Simulation summary

the Nb2Al3(100) surface in #12 (3.5 Å thick) was studied in r2SCAN, where its electron work function equals 3.85 eV.
Within r2SCAN, a neutral Ni-on-S antisite in NiSO4 in #63 (cell size N_atoms = 36) (remark: not the ground state) is found to have an average nearest-neighbor outward relaxation at the defect site of 0.247 Å and a max. displacement of host atoms of 0.270 Å.
Within PBEsol, substitutional Li on the Pt site in Pt2CuAl in #123 (1/16 substitution) is found to have a D(E) averaged from about 0.4 eV below to about 0.4 eV above E_F of 0.210 states/eV per atom.
the BaCaPb(100) surface in #62 (8.8 Å thick) was studied in PET-OMat-S (machine-learned potential) (remark: doubtful: the cell's symmetry or starting geometry may have kept it from a lower structure), where its specific surface energy equals 0.59 J m⁻².
Substitutional Y on the Ca site in sodalite-type Ca4Al6O13 (1/8 substitution) was studied in PBEsol (remark: doubtful), where its cell spin magnetic moment equals 0.407 μ_B and its largest atomic spin magnetic moment equals 0.004 μ_B.
Within HSE06, H substituting for O (4-fold site) in high-pressure clinoenstatite (MgSiO3) in C2/c (1 in 24) (remark: doubtful: a label or description may not fit the structure that was computed) is found to have a mean distance between the dopant and the closest atom of 1.916 Å.
A neutral Os-on-Sb antisite in NbOsSb in F-43m (24-atom cell) was studied in r2SCAN, where its cell spin magnetic moment equals 1.073 μ_B and its largest atomic spin magnetic moment equals 0.455 μ_B.
Within rev-vdW-DF2, HfZr2S6 in #162 is found to have a G_Hill of 26.47 GPa, an E_Hill of 64.34 GPa, an elastic stiffness coefficient c11 of 137.5 GPa, an elastic stiffness coefficient c12 of 26.63 GPa, an elastic stiffness coefficient c13 of 8.48 GPa and an elastic stiffness coefficient c33 of 40.20 GPa.
Within LDA, Mn4InCo7Si4 in #227 (dopants far apart) is found to have a D(E) averaged from about 0.4 eV below to about 0.4 eV above E_F of 0.656 states/eV per atom, a spin polarisation near the Fermi level of -22.22 %, a cell spin magnetic moment of 40 μ_B and a largest atomic spin magnetic moment of 3.035 μ_B.
Within rev-vdW-DF2, substitutional Mo on the As site (6-fold site) in α-As2Te3 in #12 (12.5% Mo-doped) (remark: doubtful: the moment doesn't fit the electron count, so bands are partly filled on this k-mesh) is found to have a cell spin magnetic moment of 2.781 μ_B and a largest atomic spin magnetic moment of 1.834 μ_B.
Within LDA+SOC, the (110) surface of PaCl4 in I41/amd (8.8 Å film) (remark: doubtful) is found to have an electron work function of 5.20 eV.
BaPd6Si4 in #187 was studied in r2SCAN+SOC, where its D(E) averaged from about 0.4 eV below to about 0.4 eV above E_F equals 0.385 states/eV per atom.
Within PBEsol, TaNi3 in #166 is found to have a ΔH_f of -0.35 eV/atom.
Within SevenNet-l3i5 (machine-learned potential), a neutral O vacancy (site 2 of 7) in BaCuP2O7 in #2 (44-atom cell, μ_i = μ_i(pure element)) is found to have a formation enthalpy of 3.69 eV.
Substitutional Se on the S site (site 4 of 5) in ZrMo3S5Te3 in #156 (1/20 substitution) was studied in LDA, where its D(E) averaged from about 0.4 eV below to about 0.4 eV above E_F equals 0.297 states/eV per atom, its cell spin magnetic moment equals 0.000 μ_B and its largest atomic spin magnetic moment equals 0.000 μ_B.
Within HSE06, P substituting for Sn in CaSnO3 in R-3 (1 in 8) is found to have a calculated largest energy gap near the Fermi level of 4.320 eV and a calculated occupied-unoccupied gap of 0.000 eV. When undoped CaSnO3 (R-3) is measured, the band gap is 4.4 eV (powder, optical absorption).
the Ba2MoO4(001) surface in #139 (13.5 Å thick) was studied in PBEsol+DMFT, where its calculated E_gap equals 0.00 eV.
A neutral Pd vacancy (site 5 of 5) in MnPd14Ga in #123 (cell size N_atoms = 32) was studied in r2SCAN, where its average nearest-neighbor outward relaxation at the defect site equals -0.049 Å and its max. displacement of host atoms equals 0.115 Å.
Within SevenNet-l3i5 (machine-learned potential), the Ba3Sr2Pt(010) surface in #71 (12.3 Å thick) is found to have a specific surface energy of 0.10 J m⁻².
the CsKNaP(10-10) surface in #164 (4.5 Å thick) was studied in HSE12s, where its electron affinity equals 1.46 eV.
Mg2SnGe2O8 in #12 was studied in HSE06, where its reciprocal of the direction-averaged inverse hole effective mass equals 2.734 m0.
The (100) surface of La2Rh2Pd in Immm (6.9 Å film) was studied in HSE06, where its D(E) averaged from about 0.2 eV below to about 0.2 eV above E_F equals 0.585 states/eV per atom.
Within r2SCAN-L, the SrAu5Zn(100) surface in #119 (10.7 Å thick) (remark: doubtful) is found to have a D(E) averaged from about 0.2 eV below to about 0.2 eV above E_F of 0.304 states/eV per atom.
the ScIn4N5(010) surface in #8 (5.3 Å thick) was studied in optB88-vdW, where its valence band maximum below the vacuum level equals 4.67 eV.